According to MS-B86bl, Sn4Si3 (R3m) has a mean density of states in a window of roughly ±0.4 eV centred on EF of 0.113 states/eV per atom.

According to r²SCAN, V5Ru4Pt (P4/mmm) has a crystallographic density Dx of 10.27 g/cm3, an average nearest-neighbor distance of 2.597 Å, an a-axis lattice constant of 3.047 Å, a unit cell dimension c of 14.88 Å and a mean distance d_avg of the 14 nearest atoms from the Pt site of 2.828 Å.

According to HSE, SrCu2SiS4 (P-42c) (external pressure of 4.5 GPa) has a dilatation ΔV/V of -6.329 %.

According to HSE, bcc antimony has a mean density of states in a window of roughly ±0.2 eV centred on EF of 0.526 states/eV per atom and a ⟨vF⟩ of 16.66 10⁵ m/s.

According to PET-MAD-S 1.6 (machine-learned potential), moganite (silica) (+4.5% [010]/[001] shear strain) has an elastic strain energy of 1.092 meV atom⁻¹ and a shear stress σs of 0.570 GPa.

At the B3LYP level, AgScS2 (P3m1) shows a V/N of 22.0 Å³/atom.

In the lab, unstrained NiSi (Pnma) shows a band gap of 0 eV (metallic, no gap). At the N12-SX level, nickel monosilicide (Pmmn) (+2.25% [001]/[010] shear strain) shows a calculated band-gap energy of 0.00 eV.

According to r²SCAN, Ag2CdZn3Ga2S8 (P1) has a V/N of 21.2 Å³/atom.

Measurements on C4H5N3O2 (P1) find a = 3.898, b = 5.723, c = 6.267 Å (single crystal, 104.8 K, single-crystal X-ray diffraction, on the paper's own axes). According to r²SCAN+D3(BJ), C4H5N3O2 (P1) (external pressure of 4 GPa) has an a-axis lattice constant of 3.476 Å, a b-axis length of 5.398 Å, a unit cell dimension c of 6.087 Å, a crystallographic density Dx of 1.904 g/cm3, an average nearest-neighbor distance of 1.168 Å and a shortest center-to-vertex distance in the H coordination polyhedron of 1.076 Å.

At the HSE level, SrGaTaO5 (C2/c) (+1.5% uniaxial strain along [010]) shows a calculated band-gap energy of 5.16 eV.

At the GGA-PBEsol level, La2Y3ScSe9 (P3m1) shows a V/N of 26.2 Å³/atom.

At the HSE level, Ba2PbMoO6 (I4/m) shows an E_f of -2.25 eV/atom.